With HSE06, we obtain for CH<sub>3</sub>CeO<sub>7</sub>S (P4<sub>3</sub>) a computed E<sub>g</sub> of 4.66 eV.
Calculations on C<sub>8</sub>H<sub>5</sub>CrNO<sub>3</sub> (P2<sub>1</sub>/c) with r2SCAN+rVV10 yield a computed E<sub>g</sub> of 3.01 eV.
With HSE06, we obtain for Cu2 S1 Te2 Zr1 (C2/m) a computed E<sub>g</sub> of 0.15 eV.
Calculations on Cu1 F6 Na1 Rb1 (Ima2) with HSE06 yield a computed E<sub>g</sub> of 0.00 eV.
Calculations on Cu1 Ge2 Ni1 O6 (C2/c) with HSE06 yield a computed E<sub>g</sub> of 3.52 eV.
With HSE06, we obtain for Ga1 Mn2 S4 (Fd-3m) a computed E<sub>g</sub> of 0.00 eV.
Calculations on Ba3NS (C2/c) with HSE06 yield a computed E<sub>g</sub> of 0.17 eV.
Calculations on Au10 La1 Sr1 (Pmmm) with r²SCAN yield a computed E<sub>g</sub> of 0.00 eV.
With HSE06, we obtain for orthorhombic cobalt ditelluride (Pnnm) a computed E<sub>g</sub> of 0.00 eV. In experiments on CoTe2 (Pnnm), the band gap is 0 eV (a metal, no gap).
With r²SCAN, we obtain for Cu3 P8 Zr4 (P-4m2) a computed E<sub>g</sub> of 0.00 eV.
Calculations on Cr1 Cu1 S4 Zr1 (P2/m) with HSE06 yield a computed E<sub>g</sub> of 0.76 eV.
Calculations on NaLiCrCl6 (P312) with r2SCAN+U yield a computed E<sub>g</sub> of 0.00 eV.
With r2SCAN+U, we obtain for Cs1 Cu2 F7 Tl2 (I4/mmm) a computed E<sub>g</sub> of 2.01 eV.
With r²SCAN, we obtain for La12 Sn3 Zn1 (P4/mmm) a computed E<sub>g</sub> of 0.00 eV.
Calculations on SRO (SrRuO<sub>3</sub>) (C2/c) with HSE06 yield a computed E<sub>g</sub> of 0.66 eV. In the lab, SrRuO3 (Pnma) shows a band gap of 0 eV (a metal, no gap).
Calculations on Ba4InI2Br (P2/m) with HSE06 yield a computed E<sub>g</sub> of 0.00 eV.